DFT results

| compound | space group | case | theory | remark | average volume per atom [Å³ per atom] | measured |
|---|---|---|---|---|---|---|
| Hf6ZnAl5 | Cmmm, No. 65 | - | PET-OMat-S (machine-learned potential) | - | 18.7 | - |
| Mg6Si2NF | Fm-3m, No. 225 | -0.8% biaxial strain in the (111) plane | BLYP | - | 16.5 | - |
| Ga4BP5 | R3m | - | PBEsol | - | 18.4 | - |
| tetragonal SrSnO3 | I4/mcm | at 1.5 GPa | HSE06 | - | 13.1 | SrSnO3 (Pnma) at ambient pressure: volume 13.07 Å³/atom (diffraction) |
| rock salt NpSb | - | - | HSE12s | - | 30.0 | volume 30.58 Å³/atom (diffraction) |
| CaNi2Sb2 | P4/nmm, No. 129 | - | PBEsol | - | 19.3 | - |
| PbSb2O6 | P-31m | - | HSE06 | - | 14.8 | volume 14.49 Å³/atom (diffraction) |
| RuPt2NiAl4 | Cmmm | - | PBEsol | - | 13.3 | - |
| ordered Mg0.5Cd0.5Se | R-3m, No. 166 | - | LDA | - | 21.2 | - |
| RbCrF3 | C2/m, No. 12 | - | HSE06 | - | 18.7 | - |
| TlInCl6 | C2, No. 5 | - | HSE06+D3 | - | 28.8 | - |
| Na2UF6 | P321 | - | PBEsol+U | - | 12.9 | Na2UF6 (P3): volume 13.01 Å³/atom (diffraction) |
| Zr3Pt4P4 | I-42m | - | PBEsol | - | 19.0 | - |
| V2GaC | P63/mmc | +2% biaxial strain in the (0001) plane | r2SCAN | - | 12.1 | - |
| SiSe2 | P-3m1, No. 164 | +0.75% biaxial strain in the (0001) plane | r²SCAN+D3(BJ) | - | 21.7 | unstrained SiSe2 (Ibam): volume 28.28 Å³/atom (diffraction) |
| Mg6TiO8 | Fm-3m | - | SevenNet-0 (machine-learned potential) | - | 10.4 | - |
| RuIrNi3Al5 | P4mm | - | PBEsol | - | 12.4 | - |
| CaRuPtSi2 | I-4m2, No. 119 | - | r2SCAN | - | 16.9 | - |
| Nb6Cr2Sn | Imm2 | -3% biaxial strain in the (001) plane | r2SCAN | - | 16.4 | - |
| AuPd4 | I4/mmm | - | HSE06 | doubtful: it relaxed to a cell whose proportions differ from the given one's by over 8% | 15.4 | - |
| PtO2 | Pa-3, No. 205 | - | MS2 | - | 9.9 | - |
| Mn5Pd | P-62m, No. 189 | - | HSE06 | - | 10.9 | - |
| Al4B2N4AsP | Cm, No. 8 | - | r2SCAN | - | 11.4 | - |
| wurtzite-stannite Cu2CdGeS4 | - | +1% biaxial strain in the (010) plane | HSE06 | - | 20.3 | unstrained Cu2CdGeS4 (Pmn21): volume 19.85 Å³/atom (diffraction) |
| InAl2As3 | Imm2, No. 44 | - | r2SCAN | - | 24.5 | - |
| C4H3N3 | Pc | +1.5% uniaxial strain along [001] | r²SCAN+D3(BJ) | - | 10.4 | unstrained C4H3N3 (Pc): volume 10.74 Å³/atom (158 K, diffraction) |
| TiIn7 | Fm-3m, No. 225 | - | r2SCAN | - | 23.5 | - |
| SnGe5 | P21/m, No. 11 | +1.5% biaxial strain in the (001) plane | PBEsol | - | 25.3 | - |
| La2FePdGe4 | Amm2, No. 38 | spins ferromagnetic | r2SCAN | - | 20.7 | - |
| Y3Ru2Au | P4/mmm, No. 123 | - | PBEsol | - | 20.0 | - |
| CuSnZn2O4 | P2/m, No. 10 | - | MACE-MPA-0 (machine-learned potential) | - | 13.3 | - |
| BaCaTi2O6 | Pmm2 | - | r2SCAN | - | 12.3 | - |